Simulation summary

According to r²SCAN+rVV10, ordered Mg0.5Cd0.5SiSb2 [I-4] has a volume of 30.0 Å³ per atom.
According to GGA-PBEsol, Ti3NbGa2N2 [P3m1] has a mean density of states in a window of roughly ±0.2 eV centred on EF of 0.485 states/eV per atom, a VRH shear modulus G of 111.8 GPa, a polycrystalline Young's modulus (Hill) of 277.0 GPa, an elastic stiffness constant C11 of 309.9 GPa, an elastic stiffness constant C12 of 93.06 GPa and an elastic stiffness constant C13 of 121.2 GPa.
According to GGA-PBEsol, hafnium germanate [C2/m] has a formation enthalpy of -2.55 eV per atom.
At the HSE level, Mn3HgTe4 [P1] (uniaxial strain ∥ [010]: +1.5%) shows a calculated energy band gap of 1.90 eV.
According to r²SCAN, ZnO2 [Pa-3] has a minimum optical phonon frequency ω_min at the Γ point (imaginary modes negative) of 131.9 cm^-1.
At the HSE06+D3(BJ) level, RhO2F6 [P-1] (at 8 GPa) shows a volume of 10.8 Å³ per atom. Measurements on RhO2F6 (P-1) at ambient pressure find a volume of 12.90 Å³/atom (diffraction).
According to GGA-PBEsol, ZrTaO4F [P2221] has a formation enthalpy of -3.20 eV per atom.
According to HSE06+D3, SiBr2Cl [C2/m] (external pressure of 1.5 GPa) (remark: without LO-TO splitting) has a highest Γ-point phonon frequency of 605 cm^-1.
At the HSE level, Ba2Sb2O7 [Imma] shows a calculated energy band gap of 2.93 eV.
According to GGA-PBEsol, tetragonal rutile tin dioxide has a minimum optical phonon frequency ω_min at the Γ point (imaginary modes negative) of 101.9 cm^-1.
According to GW (G0W0 from r²SCAN), ordered Rb0.8Na0.2H [R-3m] has a calculated energy band gap of 5.27 eV.
At the HISS level, HfCu3S4 [P-43m] (fixed HfAg3S4 cell) shows a mean density of states in a window of roughly ±0.2 eV centred on EF of 0.732 states/eV per atom.
According to revTPSS, Mg4RhCu [I422] (+4.5% shear strain between [110] and [001]) has a calculated energy band gap of 0.00 eV.
According to r²SCAN, Zr2NbMo5 [C2/m] has a volume of 17.2 Å³ per atom.
At the GGA-PBEsol level, TiNi6P4 [P-6m2] shows an elastic stiffness constant C33 of 269.0 GPa, an elastic stiffness constant C44 of 53.39 GPa, a Voigt-Reuss-Hill Poisson ratio ν_VRH of 0.393, a speed of sound (longitudinal, polycrystalline) of 6.293 km s⁻¹, a polycrystalline transverse sound velocity of 2.646 km s⁻¹ and a Debye temperature from elastic constants of 396.1 K.
At the r²SCAN+D3(BJ) level, CdLa2VO6 [R-3] (fixed MgLa2VO6 cell) shows a magnetic moment of 0.10 μB/atom.
According to HSE, EuPtSn2Si [I4mm] has a formation enthalpy of -0.68 eV per atom.
According to GGA-PBEsol, Heusler VFe2Ga has a volume of 11.2 Å³ per atom.
At the GGA-PBEsol level, Pb2GaNbO6 [P4/mmm] shows a directional harmonic mean hole mass ⟨1/mh*⟩⁻¹ of 0.461 m0, a VRH shear modulus G of 92.63 GPa, a polycrystalline Young's modulus (Hill) of 237.0 GPa, an elastic stiffness constant C11 of 327.6 GPa and an elastic stiffness constant C12 of 111.4 GPa.
According to r²SCAN, lithium bifluoride [R-3m] has a calculated minimum vertical band gap of 9.329 eV.
According to GGA-PBEsol, Sr2Au2NiO2Se2 [I4/mmm] has a minimum optical phonon frequency ω_min at the Γ point (imaginary modes negative) of -54.12 cm^-1.
According to GGA-PBEsol, ordered Cd0.8Hg0.2Se0.4Te0.6 [R3m] has a volume of 31.8 Å³ per atom.
At the GGA-PBEsol level, ZrRuNiAl [F-43m] (remark: without LO-TO splitting) shows a highest Γ-point phonon frequency of 286 cm^-1.
At the SevenNet-l3i5 (machine-learned potential) level, V3Mo [P4/mmm] (remark: without LO-TO splitting) shows a highest Γ-point phonon frequency of 224 cm^-1.